Computed values

| Crystal | Space group | Case | lab value | Theory | Remark | Result |
|---|---|---|---|---|---|---|
| ScAlN2 | P3m1 | -1% biaxial strain in the (11-20) plane | - | GGA-PBEsol | - | average volume per atom 12.1 A^3/atom |
| MgMoN2 | P63/mmc | +0.8% biaxial strain in the (11-20) plane | unstrained MgMoN2 (P63/mmc): a = 2.924 Å (powder XRD) | r²SCAN | - | length of lattice vector a 2.926 Å; cell length c 10.60 Å; mass per unit volume 6.300 g/cc; mean nearest-neighbor separation 2.131 Å; minimum first-shell distance around N 2.122 Å; longest N bond length in the first coordination shell 2.168 Å |
| trigonal RbNaCdF6 | P312 | under +1.5% shear between [11-20] and [0001] | - | GGA-PBEsol | - | min. optical phonon freq. at Γ (imag. as negative) 43.26 cm⁻¹ |
| hexagonal LiBaAs | P63/mmc | - | - | evGW0@r²SCAN | - | calculated band-gap energy 1.63 eV |
| LiSnH | P21/m | - | - | r²SCAN | - | ⟨dNN⟩ (Li site, 3-fold coordination) 2.209 Å |
| rhombohedral K5NCl2 | R-3m | - | - | rVV10 | doubtful: it includes the strain energy of another functional's geometry | E_f -0.90 eV per atom |
| In4AlGaN6 | Pm | -1% uniaxial strain along [100] | - | HSE | - | min. optical phonon freq. at Γ (imag. as negative) 83.22 cm⁻¹ |
| Ca2Cu2Ge2C | C2/m | - | - | LDA | doubtful: it includes the strain energy of another functional's geometry | E_f -0.16 eV per atom |
| tetragonal SrCr2C2 | I4/mmm | +1% (001) biaxial strain | - | r²SCAN+rVV10 | - | average volume per atom 14.5 A^3/atom |
| Hf2NbPt | Fm-3m | - | - | MACE-MPA-0 (machine-learned potential) | without LO-TO splitting | maximum zone-center phonon frequency (no LO-TO splitting) 173 cm⁻¹ |
| tetragonal Cu2CrS4 | P-42m | -1% (001) biaxial strain | - | r²SCAN+rVV10 | - | average volume per atom 19.6 A^3/atom |
| triclinic Hf2NbV5S12 | P1 | - | - | GGA-PBEsol | - | Voigt–Reuss–Hill shear modulus 40.03 GPa; Hill-averaged Young's modulus 98.56 GPa; max. Γ phonon freq. (computed cell) 435.9 cm⁻¹; ΔE_mix vs. R-3 HfNb3S6 and R-3 HfV3S6 4.281 meV/atom; Voigt-Reuss-Hill Poisson ratio ν_VRH 0.231; polycrystalline longitudinal sound velocity 4.862 km/s |